Relaxed structures from a DFT study of Ba on Al's site in Al2O3 (R-3c)

They can include metastable forms and reference structures, such as a clean host or a free molecule. Learned potentials proposed many of the starting structures, and made any amorphous part.

A periodic cell (Al75BaO114, atomic moments summing to 0.9 μB), relaxed in r2SCAN with forces of up to 0.41 eV/Å left:
190
Lattice="7.1392 9.6176 4.3319 11.8987 -1.3739 -4.3319 -4.7595 10.9915 -4.3319" pbc="T T T"
O 8.148 7.633 -7.604
O 4.99 9.758 -7.615
O 8.286 11.447 -7.595
Ba 7.18 9.532 -7.33
Al 7.135 6.775 -6.166
Al 4.696 11.009 -6.216
Al 9.553 11.038 -6.195
O 8.792 4.214 -5.4
O 6.193 5.444 -5.397
O 10.981 5.497 -5.425
O 4.023 6.747 -5.42
O 8.805 6.724 -5.38
O 1.648 8.345 -5.425
O 11.174 8.351 -5.417
O 3.801 9.612 -5.389
O 1.625 10.878 -5.399
O 11.197 10.884 -5.404
O 4.006 12.499 -5.404
O 8.801 12.513 -5.381
O 6.21 13.745 -5.419
O 10.981 13.754 -5.402
O 8.78 15.01 -5.424
O 6.414 8.216 -5.289
O 8.701 9.677 -5.291
O 6.315 10.921 -5.328
Al 7.14 4.105 -4.556
Al 11.903 4.167 -4.576
Al 0.04 8.203 -4.579
Al 4.754 8.226 -4.551
Al 2.368 12.358 -4.566
Al 7.124 12.368 -4.558
Al 11.893 12.372 -4.566
Al 9.472 16.474 -4.578
Al 9.532 8.248 -4.544
Al -2.239 9.564 -4.15
Al 7.139 9.61 -4.164
Al 11.878 1.5 -4.121
Al 4.751 5.484 -4.08
Al 9.511 5.496 -4.08
Al 2.379 9.616 -4.089
Al 11.898 9.619 -4.084
Al 4.752 13.736 -4.088
Al 9.512 13.738 -4.088
Al 11.789 17.808 -4.128
O 12.626 2.949 -3.265
O 3.102 5.384 -3.253
O 12.621 5.418 -3.261
O 0.751 6.964 -3.262
O -1.395 8.193 -3.267
O 12.813 8.244 -3.252
O 0.727 9.505 -3.253
O 5.484 15.218 -3.252
O 10.243 15.222 -3.253
O 8.034 16.472 -3.26
O 10.176 17.721 -3.263
O 7.918 0.094 -3.217
O 10.237 1.256 -3.246
O 7.854 2.871 -3.247
O 5.674 4.115 -3.24
O 10.43 4.127 -3.25
O 7.856 5.387 -3.244
O 5.46 6.949 -3.206
O 10.246 6.977 -3.241
O 3.294 8.24 -3.245
O 8.071 8.246 -3.228
O 5.485 9.49 -3.236
O 10.278 9.499 -3.206
O -1.682 11.103 -3.24
O 3.11 11.099 -3.245
O 7.851 11.107 -3.235
O 12.624 11.106 -3.246
O 0.93 12.359 -3.247
O 5.667 12.385 -3.22
O 10.434 12.36 -3.245
O 3.102 13.624 -3.245
O 7.863 13.629 -3.244
O 12.617 13.62 -3.249
O -1.52 13.686 -3.216
O 14.995 15.074 -3.208
O 12.843 16.502 -3.24
Al 4.742 2.758 -2.405
Al 9.508 2.751 -2.405
Al 14.278 2.756 -2.413
Al -2.365 6.846 -2.399
Al 2.385 6.873 -2.409
Al 7.132 6.88 -2.408
Al 11.885 6.875 -2.408
Al -0.003 10.992 -2.402
Al 4.766 10.98 -2.412
Al 9.503 10.982 -2.411
Al 14.264 10.977 -2.407
Al 2.387 15.106 -2.413
Al 7.136 15.1 -2.411
Al 11.887 15.106 -2.405
Al 9.498 19.245 -2.411
Al 4.77 16.455 -1.95
Al 4.755 0.007 -1.934
Al 2.387 4.146 -1.949
Al 7.133 4.131 -1.921
Al 11.89 4.132 -1.932
Al 0.01 8.243 -1.932
Al 4.76 8.242 -1.923
Al 9.508 8.245 -1.919
Al 14.242 8.245 -1.948
Al 2.384 12.352 -1.926
Al 7.134 12.356 -1.926
Al 11.88 12.358 -1.924
Al 16.647 12.36 -1.932
Al -0.007 16.48 -1.936
Al 9.509 16.479 -1.933
O 4.037 1.494 -1.084
O 1.465 2.787 -1.148
O 6.218 2.751 -1.079
O -0.734 4.031 -1.09
O 4.035 4.023 -1.092
O 8.783 4.013 -1.084
O 1.653 5.621 -1.092
O 6.407 5.61 -1.071
O 11.16 5.605 -1.091
O 15.911 5.6 -1.087
O 3.833 6.873 -1.076
O 8.59 6.87 -1.073
O 13.337 6.87 -1.09
O 1.65 8.136 -1.095
O 6.405 8.13 -1.068
O 11.158 8.127 -1.075
O 15.885 8.124 -1.148
O 4.03 9.725 -1.077
O 8.782 9.727 -1.068
O 13.521 9.732 -1.096
O 1.456 10.987 -1.084
O 6.212 10.988 -1.07
O 10.963 10.989 -1.074
O 15.707 11.002 -1.092
O 4.03 12.246 -1.076
O 8.78 12.248 -1.077
O 13.531 12.254 -1.08
O 1.648 13.836 -1.083
O 6.408 13.843 -1.08
O 11.156 13.845 -1.086
O 3.837 15.094 -1.091
O 8.595 15.107 -1.094
O 1.643 16.344 -1.09
O 6.413 16.358 -1.092
O 4.049 17.938 -1.146
O 6.237 19.215 -1.098
Al 9.514 5.494 -0.253
Al 2.376 9.615 -0.252
Al 16.55 9.635 -0.251
Al 9.51 13.735 -0.253
Al 2.396 17.759 -0.278
Al 2.423 1.467 -0.242
Al 4.755 5.505 -0.244
Al 7.133 9.615 -0.248
Al 11.879 9.611 -0.244
Al 4.765 13.727 -0.244
Al 4.812 2.769 0.242
Al 2.374 6.873 0.232
Al 7.134 6.864 0.24
Al 11.89 6.867 0.233
Al 4.752 10.989 0.24
Al 9.513 10.992 0.24
Al 14.212 11.027 0.243
Al 2.368 15.04 0.235
Al 7.139 15.105 0.231
O 5.51 4.256 1.077
O 3.305 5.507 1.082
O 8.06 5.487 1.076
O 10.25 6.745 1.065
O 5.491 6.774 1.106
O 3.092 8.351 1.064
O 7.858 8.354 1.099
O 12.604 8.356 1.081
O 5.679 9.616 1.098
O 10.413 9.612 1.103
O 3.097 10.877 1.073
O 7.862 10.873 1.099
O 12.577 10.892 1.079
O 5.494 12.459 1.103
O 10.242 12.482 1.073
O 3.304 13.703 1.078
O 8.057 13.746 1.064
O 5.491 14.984 1.081
Al 9.513 8.211 1.898
Al 4.726 8.256 1.905
Al 7.157 12.377 1.913
Al 7.134 9.62 2.389
O 6.239 8.254 3.326
O 8.766 9.509 3.328
O 6.405 11.078 3.321

A periodic cell (Al75BaO114, charge +2, atomic moments summing to 2.7 μB), relaxed in r2SCAN with forces of up to 0.23 eV/Å left:
190
Lattice="7.1392 9.6176 4.3319 11.8987 -1.3739 -4.3319 -4.7595 10.9915 -4.3319" pbc="T T T"
O 8.102 7.675 -7.621
O 4.972 9.751 -7.622
O 8.336 11.423 -7.621
Ba 7.13 9.619 -7.208
Al 7.142 6.757 -6.185
Al 4.659 11.04 -6.186
Al 9.609 11.05 -6.184
O 8.796 4.222 -5.408
O 6.199 5.448 -5.401
O 10.982 5.504 -5.424
O 8.804 6.735 -5.392
O 4.026 6.751 -5.422
O 1.653 8.341 -5.424
O 11.173 8.354 -5.423
O 3.809 9.612 -5.392
O 1.636 10.876 -5.407
O 11.215 10.887 -5.401
O 3.997 12.511 -5.401
O 8.798 12.5 -5.391
O 6.211 13.742 -5.423
O 10.978 13.749 -5.407
O 8.775 15.002 -5.424
O 6.414 8.227 -5.299
O 8.7 9.682 -5.3
O 6.297 10.935 -5.299
Al 7.144 4.103 -4.56
Al 11.909 4.172 -4.584
Al 0.036 8.204 -4.584
Al 2.36 12.366 -4.559
Al 11.907 12.378 -4.56
Al 9.465 16.471 -4.584
Al 4.727 8.224 -4.543
Al 9.548 8.225 -4.542
Al 7.136 12.399 -4.541
Al 11.875 1.517 -4.156
Al -2.245 9.562 -4.157
Al 11.782 17.769 -4.157
Al 4.755 5.479 -4.089
Al 9.513 5.49 -4.08
Al 2.376 9.62 -4.079
Al 7.138 9.615 -4.094
Al 11.911 9.621 -4.089
Al 4.746 13.747 -4.088
Al 9.521 13.737 -4.079
O 7.867 2.852 -3.254
O 12.631 2.925 -3.267
O 10.437 4.119 -3.26
O 3.11 5.384 -3.257
O 12.623 5.405 -3.264
O 0.747 6.97 -3.263
O -1.405 8.203 -3.267
O 12.815 8.245 -3.257
O 0.725 9.506 -3.259
O 0.915 12.364 -3.254
O 12.629 13.63 -3.254
O 5.485 15.219 -3.257
O 10.248 15.223 -3.259
O 8.041 16.472 -3.263
O 10.184 17.719 -3.268
O 7.962 0.044 -3.201
O 10.253 1.23 -3.24
O 5.683 4.114 -3.247
O 7.862 5.38 -3.248
O 5.476 6.96 -3.229
O 10.246 6.978 -3.247
O 3.298 8.242 -3.246
O 8.065 8.245 -3.239
O 5.486 9.498 -3.241
O 10.267 9.505 -3.229
O -1.685 11.11 -3.24
O 3.107 11.105 -3.248
O 7.86 11.104 -3.239
O 12.629 11.107 -3.247
O 5.669 12.383 -3.23
O 10.443 12.361 -3.248
O 3.099 13.625 -3.247
O 7.867 13.628 -3.246
O -1.565 13.687 -3.203
O 15.013 15.117 -3.203
O 12.842 16.509 -3.239
Al 4.757 2.756 -2.421
Al 9.516 2.759 -2.404
Al 14.271 2.792 -2.396
Al -2.34 6.849 -2.396
Al 2.385 6.869 -2.413
Al 7.137 6.869 -2.404
Al 11.892 6.873 -2.413
Al 0.008 10.984 -2.405
Al 4.759 10.99 -2.405
Al 9.515 10.989 -2.404
Al 14.268 10.984 -2.421
Al 2.386 15.107 -2.421
Al 7.134 15.104 -2.413
Al 11.887 15.105 -2.404
Al 9.479 19.205 -2.396
Al 2.394 4.147 -1.955
Al 14.244 8.242 -1.955
Al 4.773 16.458 -1.955
Al 4.764 -0.003 -1.945
Al 7.136 4.126 -1.922
Al 11.883 4.134 -1.934
Al 0.017 8.246 -1.934
Al 4.76 8.244 -1.915
Al 9.514 8.243 -1.915
Al 2.384 12.361 -1.922
Al 7.137 12.36 -1.915
Al 11.892 12.36 -1.922
Al 16.654 12.37 -1.946
Al -0.007 16.48 -1.945
Al 9.511 16.467 -1.934
O 4.048 1.487 -1.093
O 6.216 2.748 -1.087
O 1.467 2.776 -1.149
O -0.729 4.032 -1.101
O 4.032 4.011 -1.091
O 8.786 4.015 -1.09
O 1.655 5.617 -1.097
O 6.404 5.609 -1.08
O 11.16 5.608 -1.098
O 15.906 5.596 -1.101
O 3.838 6.872 -1.085
O 8.59 6.873 -1.081
O 13.341 6.867 -1.097
O 1.654 8.136 -1.098
O 6.408 8.132 -1.077
O 11.163 8.131 -1.085
O 15.895 8.126 -1.149
O 4.035 9.728 -1.081
O 8.787 9.726 -1.077
O 13.543 9.729 -1.091
O 1.462 10.988 -1.09
O 6.216 10.989 -1.077
O 10.974 10.985 -1.08
O 15.721 11.004 -1.093
O 8.786 12.245 -1.081
O 4.033 12.252 -1.081
O 13.545 12.252 -1.087
O 1.65 13.847 -1.087
O 6.41 13.844 -1.084
O 11.163 13.844 -1.09
O 3.835 15.106 -1.091
O 8.596 15.104 -1.098
O 1.642 16.354 -1.093
O 6.415 16.363 -1.097
O 4.048 17.945 -1.149
O 6.234 19.22 -1.101
Al 2.433 1.414 -0.315
Al 4.753 5.502 -0.254
Al 9.515 5.495 -0.258
Al 2.38 9.617 -0.258
Al 7.137 9.616 -0.256
Al 11.892 9.608 -0.254
Al 16.594 9.643 -0.316
Al 4.766 13.736 -0.253
Al 9.516 13.735 -0.258
Al 2.385 17.789 -0.315
Al 4.805 2.769 0.218
Al 2.375 6.875 0.225
Al 7.137 6.864 0.236
Al 11.891 6.862 0.225
Al 4.754 10.991 0.235
Al 9.52 10.991 0.236
Al 14.232 11.019 0.217
Al 2.374 15.058 0.219
Al 7.144 15.11 0.225
O 5.496 4.247 1.075
O 3.305 5.51 1.076
O 8.058 5.489 1.072
O 10.251 6.744 1.056
O 5.494 6.772 1.099
O 12.609 8.35 1.076
O 3.093 8.355 1.056
O 7.86 8.355 1.095
O 5.684 9.62 1.095
O 10.421 9.614 1.099
O 3.102 10.882 1.071
O 7.867 10.871 1.095
O 12.607 10.878 1.075
O 5.496 12.46 1.099
O 10.251 12.477 1.072
O 3.309 13.721 1.076
O 8.067 13.749 1.056
O 5.497 14.988 1.077
Al 9.521 8.206 1.882
Al 4.724 8.257 1.882
Al 7.166 12.385 1.882
Al 7.137 9.615 2.377
O 6.231 8.273 3.334
O 8.753 9.502 3.335
O 6.429 11.072 3.334

A periodic cell (Al31BaO48, net moment 1 μB), relaxed in HSE06:
80
Lattice="-4.7595 -8.2436 0 -9.5189 0 0 -4.7595 -2.7479 -8.6638" pbc="T T T"
Al -11.749 -4.164 -8.494
Al -7.237 -4.154 -8.453
Al -14.28 -8.245 -8.443
Al -9.519 -8.141 -8.445
O -8.369 -9.181 -7.588
O -11.157 -8.374 -7.572
O -15.821 -8.275 -7.552
O -8.758 -6.68 -7.601
O -10.93 -5.548 -7.603
O -6.174 -5.462 -7.568
O -13.259 -4.749 -7.599
O -8.861 -4.225 -7.601
O -11.209 -2.632 -7.572
O -6.887 -2.614 -7.607
O -13.467 -9.541 -7.545
O -13.522 -6.835 -7.539
Ba -4.717 -2.84 -7.328
Al -11.861 -6.893 -6.714
Al -7.135 -6.86 -6.737
Al -9.534 -2.728 -6.731
Al -9.51 -5.486 -6.26
Al -16.632 -9.564 -6.201
Al -11.947 -9.616 -6.217
Al -14.282 -5.589 -6.144
O -14.999 -9.73 -5.38
O -12.633 -8.127 -5.381
O -7.857 -8.097 -5.372
O -15.209 -6.908 -5.367
O -10.429 -6.87 -5.416
O -12.608 -5.64 -5.371
O -7.86 -5.603 -5.418
O -10.251 -4.015 -5.416
O -8.093 -2.754 -5.377
O -10.339 -9.691 -5.332
O -5.478 -4.152 -5.291
O -12.712 -2.69 -5.303
Al -9.53 -8.255 -4.58
Al -11.887 -4.113 -4.565
Al -7.133 -4.134 -4.567
Al -14.273 -8.261 -4.548
Al -4.754 -2.753 -4.199
Al -11.896 -6.865 -4.073
Al -7.148 -6.879 -4.072
Al -9.513 -2.758 -4.084
O -8.807 -6.976 -3.254
O -11.154 -5.374 -3.257
O -8.594 -4.141 -3.255
O -3.817 -4.104 -3.252
O -6.4 -2.888 -3.261
O -4.057 -1.257 -3.263
O -6.209 -8.252 -3.22
O -11.004 -8.225 -3.206
O -13.551 -6.987 -3.222
O -6.419 -5.43 -3.189
O -11.127 -2.846 -3.191
O -8.79 -1.26 -3.226
Al -7.131 -1.415 -2.453
Al -9.518 -5.501 -2.423
Al -4.732 -5.477 -2.425
Al -2.418 -1.363 -2.44
Al -9.536 -8.238 -1.962
Al -11.894 -4.107 -1.961
Al -7.125 -4.146 -1.956
Al -14.276 -8.238 -1.932
O -7.9 -8.362 -1.151
O -7.85 -2.664 -1.151
O -10.251 -6.756 -1.093
O -12.807 -5.462 -1.15
O -8.072 -5.492 -1.086
O -10.248 -4.25 -1.097
O -5.478 -4.235 -1.091
O -3.101 -2.627 -1.091
O -5.668 -1.392 -1.11
O -12.65 -8.358 -0.992
O -5.477 -6.793 -0.997
O -10.409 -1.349 -0.995
Al -9.513 -2.823 -0.304
Al -4.741 -2.757 -0.25
Al -7.218 -6.868 -0.245
Al -11.868 -6.78 -0.236

A periodic cell (Al31BaO48, charge -1), relaxed in HSE06 with forces of up to 0.13 eV/Å left:
80
Lattice="-4.7595 -8.2436 0 -9.5189 0 0 -4.7595 -2.7479 -8.6638" pbc="T T T"
Al -14.275 -8.247 -8.428
Al -9.514 -8.137 -8.448
Al -11.801 -4.18 -8.449
Al -7.23 -4.177 -8.448
O -8.337 -9.144 -7.601
O -11.155 -8.394 -7.57
O -8.75 -6.681 -7.602
O -10.923 -5.569 -7.602
O -6.185 -5.47 -7.57
O -13.26 -4.697 -7.601
O -8.872 -4.242 -7.601
O -6.945 -2.653 -7.602
O -11.206 -2.627 -7.57
O -13.481 -9.559 -7.548
O -15.809 -8.277 -7.549
O -13.536 -6.903 -7.548
Ba -4.759 -2.753 -7.337
Al -11.896 -6.894 -6.74
Al -7.116 -6.863 -6.74
Al -9.534 -2.738 -6.74
Al -9.515 -5.498 -6.264
Al -16.627 -9.567 -6.214
Al -11.956 -9.624 -6.214
Al -14.243 -5.55 -6.215
O -14.996 -9.728 -5.377
O -12.632 -8.133 -5.378
O -7.85 -8.098 -5.37
O -15.196 -6.882 -5.377
O -10.43 -6.878 -5.417
O -12.598 -5.644 -5.37
O -7.863 -5.602 -5.417
O -10.254 -4.018 -5.418
O -8.099 -2.758 -5.37
O -10.362 -9.677 -5.295
O -5.475 -4.144 -5.296
O -12.71 -2.678 -5.295
Al -9.53 -8.252 -4.572
Al -14.275 -8.247 -4.56
Al -11.893 -4.111 -4.573
Al -7.124 -4.134 -4.573
Al -4.756 -2.751 -4.207
Al -11.893 -6.866 -4.082
Al -7.142 -6.874 -4.081
Al -9.511 -2.755 -4.082
O -8.805 -6.974 -3.258
O -11.149 -5.373 -3.259
O -8.591 -4.146 -3.259
O -3.813 -4.103 -3.256
O -6.398 -2.889 -3.255
O -4.056 -1.257 -3.256
O -11.006 -8.217 -3.192
O -6.207 -8.248 -3.226
O -13.55 -6.987 -3.225
O -6.414 -5.429 -3.192
O -11.125 -2.845 -3.191
O -8.788 -1.257 -3.226
Al -9.515 -5.498 -2.414
Al -4.726 -5.477 -2.429
Al -7.132 -1.413 -2.429
Al -2.409 -1.361 -2.429
Al -9.543 -8.243 -1.957
Al -7.124 -4.151 -1.957
Al -11.878 -4.101 -1.957
Al -14.275 -8.247 -1.927
O -7.907 -8.365 -1.16
O -12.801 -5.459 -1.16
O -7.839 -2.674 -1.162
O -10.248 -6.753 -1.095
O -8.064 -5.506 -1.094
O -10.234 -4.239 -1.095
O -5.474 -4.236 -1.093
O -3.111 -2.631 -1.093
O -5.682 -1.386 -1.093
O -12.651 -8.349 -1.004
O -5.481 -6.792 -1.004
O -10.414 -1.359 -1.004
Al -7.231 -6.888 -0.235
Al -11.861 -6.781 -0.235
Al -9.453 -2.827 -0.235
Al -4.756 -2.751 -0.245

A periodic cell (Al31BaO48, net moment 1 μB), relaxed in HSE06 with forces of up to 0.16 eV/Å left:
80
Lattice="-4.7595 -8.2436 0 -9.5189 0 0 -4.7595 -2.7479 -8.6638" pbc="T T T"
Al -9.548 -8.101 -8.494
Al -11.813 -4.207 -8.451
Al -14.282 -8.256 -8.449
Al -7.223 -4.172 -8.443
O -13.485 -9.569 -7.559
O -8.259 -9.118 -7.611
O -11.145 -8.394 -7.573
O -8.765 -6.699 -7.601
O -10.94 -5.574 -7.601
O -6.2 -5.475 -7.567
O -13.313 -4.672 -7.602
O -8.869 -4.251 -7.602
O -6.892 -2.653 -7.591
O -11.22 -2.622 -7.574
O -15.889 -8.284 -7.529
O -13.571 -6.904 -7.544
Ba -4.694 -2.684 -7.323
Al -11.909 -6.905 -6.734
Al -7.141 -6.82 -6.704
Al -9.527 -2.754 -6.744
Al -9.535 -5.501 -6.259
Al -11.953 -9.634 -6.204
Al -14.256 -5.546 -6.213
Al -16.576 -9.586 -6.135
O -14.967 -9.728 -5.369
O -12.629 -8.137 -5.384
O -7.855 -8.11 -5.369
O -15.206 -6.886 -5.379
O -10.435 -6.88 -5.414
O -12.606 -5.647 -5.378
O -7.875 -5.606 -5.414
O -10.258 -4.015 -5.422
O -8.098 -2.765 -5.375
O -10.347 -9.679 -5.308
O -5.476 -4.12 -5.331
O -12.704 -2.681 -5.292
Al -14.263 -8.24 -4.553
Al -9.534 -8.25 -4.565
Al -11.89 -4.123 -4.569
Al -7.123 -4.134 -4.581
Al -4.757 -2.751 -4.198
Al -11.888 -6.869 -4.085
Al -7.144 -6.882 -4.067
Al -9.505 -2.762 -4.074
O -8.803 -6.982 -3.256
O -11.151 -5.379 -3.257
O -8.588 -4.149 -3.257
O -3.812 -4.107 -3.262
O -6.399 -2.894 -3.262
O -4.055 -1.263 -3.252
O -6.207 -8.252 -3.221
O -11.004 -8.222 -3.191
O -13.548 -6.993 -3.229
O -6.411 -5.427 -3.203
O -11.122 -2.852 -3.188
O -8.786 -1.26 -3.224
Al -4.725 -5.479 -2.454
Al -9.511 -5.501 -2.429
Al -7.13 -1.423 -2.439
Al -2.407 -1.372 -2.425
Al -9.53 -8.259 -1.961
Al -7.131 -4.15 -1.961
Al -11.882 -4.107 -1.955
Al -14.287 -8.255 -1.936
O -12.803 -5.48 -1.157
O -7.846 -2.676 -1.151
O -7.901 -8.372 -1.149
O -10.234 -6.76 -1.099
O -8.063 -5.51 -1.094
O -10.245 -4.258 -1.085
O -5.473 -4.223 -1.112
O -3.109 -2.636 -1.09
O -5.691 -1.383 -1.091
O -12.665 -8.362 -1.005
O -5.466 -6.789 -0.99
O -10.414 -1.356 -0.995
Al -11.841 -6.858 -0.331
Al -4.754 -2.738 -0.251
Al -7.231 -6.894 -0.232
Al -9.477 -2.829 -0.241

A periodic cell (Al31BaO48, charge +1, net moment 2 μB), relaxed in HSE06 with forces of up to 0.15 eV/Å left:
80
Lattice="-4.7595 -8.2436 0 -9.5189 0 0 -4.7595 -2.7479 -8.6638" pbc="T T T"
Al -14.278 -8.251 -8.452
Al -9.541 -8.114 -8.482
Al -11.78 -4.176 -8.475
Al -7.236 -4.209 -8.483
O -8.341 -9.187 -7.59
O -11.155 -8.393 -7.57
O -8.76 -6.705 -7.603
O -10.934 -5.552 -7.602
O -6.19 -5.469 -7.571
O -13.301 -4.673 -7.588
O -8.845 -4.24 -7.602
O -11.208 -2.626 -7.569
O -6.908 -2.627 -7.593
O -13.424 -9.587 -7.542
O -15.862 -8.304 -7.542
O -13.546 -6.863 -7.535
Ba -4.756 -2.757 -7.311
Al -11.875 -6.885 -6.719
Al -7.135 -6.843 -6.716
Al -9.54 -2.765 -6.718
Al -9.517 -5.499 -6.254
Al -16.585 -9.578 -6.16
Al -11.963 -9.581 -6.163
Al -14.267 -5.577 -6.173
O -14.969 -9.729 -5.376
O -12.64 -8.111 -5.373
O -7.853 -8.11 -5.377
O -15.209 -6.898 -5.375
O -10.434 -6.876 -5.418
O -12.606 -5.637 -5.376
O -7.865 -5.607 -5.418
O -10.249 -4.016 -5.418
O -8.085 -2.754 -5.38
O -10.339 -9.683 -5.33
O -5.479 -4.124 -5.332
O -12.723 -2.691 -5.327
Al -9.527 -8.243 -4.569
Al -11.887 -4.118 -4.571
Al -7.131 -4.136 -4.572
Al -14.274 -8.244 -4.539
Al -4.756 -2.751 -4.183
Al -11.894 -6.86 -4.07
Al -7.145 -6.877 -4.071
Al -9.505 -2.756 -4.071
O -8.802 -6.979 -3.253
O -11.154 -5.373 -3.254
O -8.588 -4.14 -3.257
O -3.814 -4.103 -3.262
O -6.398 -2.886 -3.263
O -4.054 -1.258 -3.262
O -11.003 -8.22 -3.197
O -6.207 -8.248 -3.219
O -13.551 -6.987 -3.217
O -6.413 -5.423 -3.199
O -11.128 -2.846 -3.199
O -8.787 -1.256 -3.22
Al -9.514 -5.497 -2.434
Al -4.727 -5.471 -2.449
Al -7.127 -1.415 -2.446
Al -2.412 -1.365 -2.447
Al -9.528 -8.248 -1.96
Al -11.888 -4.112 -1.959
Al -7.129 -4.135 -1.961
Al -14.275 -8.247 -1.932
O -7.89 -8.363 -1.138
O -10.23 -6.759 -1.087
O -12.809 -5.475 -1.138
O -8.07 -5.488 -1.09
O -10.248 -4.251 -1.087
O -5.479 -4.23 -1.106
O -7.849 -2.661 -1.142
O -3.116 -2.638 -1.105
O -5.678 -1.383 -1.1
O -12.664 -8.356 -0.981
O -5.467 -6.797 -0.982
O -10.416 -1.346 -0.982
Al -11.845 -6.83 -0.292
Al -7.2 -6.847 -0.291
Al -9.497 -2.818 -0.28
Al -4.757 -2.75 -0.256

A periodic cell (Al31BaO48, charge +3), relaxed in HSE06 with forces of up to 0.14 eV/Å left:
80
Lattice="-4.7595 -8.2436 0 -9.5189 0 0 -4.7595 -2.7479 -8.6638" pbc="T T T"
Al -9.528 -8.144 -8.486
Al -7.278 -4.257 -8.55
Al -14.259 -8.194 -8.41
Al -11.662 -4.048 -8.421
O -11.013 -2.512 -7.66
O -8.34 -9.396 -7.617
O -11.146 -8.422 -7.557
O -15.852 -8.231 -7.587
O -8.756 -6.737 -7.612
O -13.542 -6.613 -7.556
O -10.95 -5.529 -7.6
O -6.124 -5.383 -7.576
O -8.83 -4.264 -7.613
O -6.915 -2.716 -7.578
O -13.373 -9.548 -7.542
Ba -4.983 -2.696 -7.464
O -12.811 -3.889 -6.81
Al -11.878 -6.868 -6.722
Al -7.128 -6.82 -6.725
Al -9.472 -2.761 -6.719
Al -16.484 -9.506 -6.339
Al -9.518 -5.521 -6.258
Al -11.984 -9.545 -6.11
Al -14.288 -5.564 -6.057
O -12.597 -2.986 -5.712
O -14.982 -9.736 -5.39
O -7.849 -8.17 -5.428
O -12.678 -8.097 -5.377
O -15.231 -6.905 -5.373
O -10.443 -6.898 -5.426
O -7.871 -5.633 -5.427
O -10.219 -4.043 -5.418
O -8.082 -2.751 -5.374
O -10.344 -9.726 -5.326
O -12.614 -5.676 -5.332
O -5.523 -4.092 -5.309
Al -9.517 -8.272 -4.611
Al -14.303 -8.256 -4.534
Al -11.813 -4.231 -4.518
Al -7.191 -4.169 -4.544
Al -11.908 -6.913 -4.055
Al -7.162 -6.897 -4.077
Al -9.519 -2.755 -4.081
Al -4.918 -2.783 -4.101
O -8.807 -7.011 -3.27
O -3.842 -4.105 -3.303
O -11.188 -2.868 -3.28
O -4.047 -1.323 -3.347
O -6.228 -8.265 -3.234
O -11.014 -8.25 -3.191
O -13.576 -6.999 -3.207
O -11.176 -5.412 -3.236
O -6.454 -5.422 -3.2
O -8.624 -4.13 -3.225
O -6.484 -2.882 -3.192
O -8.812 -1.266 -3.205
Al -4.774 -5.477 -2.462
Al -2.438 -1.383 -2.502
Al -9.527 -5.522 -2.43
Al -7.173 -1.382 -2.385
Al -14.302 -8.246 -1.957
Al -9.543 -8.246 -1.977
Al -11.931 -4.136 -1.966
Al -7.166 -4.104 -1.914
O -7.905 -8.381 -1.149
O -10.206 -6.739 -1.117
O -12.849 -5.486 -1.134
O -8.098 -5.435 -1.057
O -10.294 -4.263 -1.113
O -5.504 -4.245 -1.099
O -3.137 -2.666 -1.136
O -5.668 -1.388 -1.113
O -5.52 -6.814 -0.99
O -7.895 -2.58 -0.987
O -10.431 -1.359 -1.001
O -12.675 -8.351 -0.946
Al -11.818 -6.801 -0.338
Al -7.261 -6.827 -0.312
Al -9.579 -2.861 -0.349
Al -4.783 -2.777 -0.266

A periodic cell (Al31BaO48, charge +2, net moment 3 μB), relaxed in HSE06 with forces of up to 0.11 eV/Å left:
80
Lattice="-4.7595 -8.2436 0 -9.5189 0 0 -4.7595 -2.7479 -8.6638" pbc="T T T"
Al -14.271 -8.243 -8.497
Al -9.524 -8.102 -8.491
Al -11.765 -4.186 -8.491
Al -7.257 -4.205 -8.489
O -8.25 -9.166 -7.616
O -11.137 -8.395 -7.571
O -8.758 -6.705 -7.6
O -10.938 -5.554 -7.603
O -6.195 -5.456 -7.57
O -13.32 -4.748 -7.611
O -8.853 -4.243 -7.601
O -11.211 -2.644 -7.57
O -6.979 -2.573 -7.613
O -13.434 -9.602 -7.516
O -15.862 -8.3 -7.514
O -13.521 -6.83 -7.525
Ba -4.762 -2.741 -7.28
Al -11.844 -6.885 -6.702
Al -7.151 -6.821 -6.697
Al -9.552 -2.794 -6.698
Al -9.516 -5.501 -6.25
Al -16.579 -9.592 -6.127
Al -11.96 -9.574 -6.126
Al -14.286 -5.576 -6.129
O -14.964 -9.732 -5.374
O -12.648 -8.104 -5.379
O -7.859 -8.112 -5.379
O -15.214 -6.907 -5.376
O -10.432 -6.873 -5.411
O -12.607 -5.629 -5.379
O -7.868 -5.607 -5.411
O -10.248 -4.021 -5.412
O -8.083 -2.76 -5.376
O -10.342 -9.682 -5.318
O -5.483 -4.12 -5.322
O -12.727 -2.696 -5.32
Al -9.528 -8.243 -4.565
Al -11.886 -4.119 -4.566
Al -7.135 -4.137 -4.565
Al -14.275 -8.247 -4.529
Al -4.757 -2.75 -4.165
Al -11.896 -6.857 -4.066
Al -7.148 -6.881 -4.065
Al -9.502 -2.757 -4.064
O -8.801 -6.98 -3.253
O -11.156 -5.374 -3.254
O -8.588 -4.139 -3.252
O -3.814 -4.104 -3.263
O -6.399 -2.888 -3.261
O -4.054 -1.257 -3.263
O -6.207 -8.251 -3.221
O -11.008 -8.215 -3.193
O -13.552 -6.986 -3.22
O -6.413 -5.43 -3.194
O -11.124 -2.843 -3.193
O -8.785 -1.256 -3.22
Al -9.515 -5.499 -2.459
Al -4.724 -5.469 -2.457
Al -7.124 -1.417 -2.456
Al -2.416 -1.364 -2.455
Al -9.525 -8.254 -1.967
Al -11.897 -4.112 -1.967
Al -7.124 -4.129 -1.966
Al -14.274 -8.248 -1.946
O -7.888 -8.353 -1.149
O -10.219 -6.758 -1.084
O -12.799 -5.481 -1.147
O -8.072 -5.481 -1.084
O -10.253 -4.26 -1.085
O -5.476 -4.231 -1.105
O -7.858 -2.663 -1.147
O -3.115 -2.637 -1.104
O -5.676 -1.387 -1.105
O -12.676 -8.377 -0.975
O -5.442 -6.799 -0.976
O -10.426 -1.323 -0.974
Al -11.841 -6.87 -0.343
Al -7.163 -6.832 -0.343
Al -9.537 -2.798 -0.339
Al -4.756 -2.751 -0.258
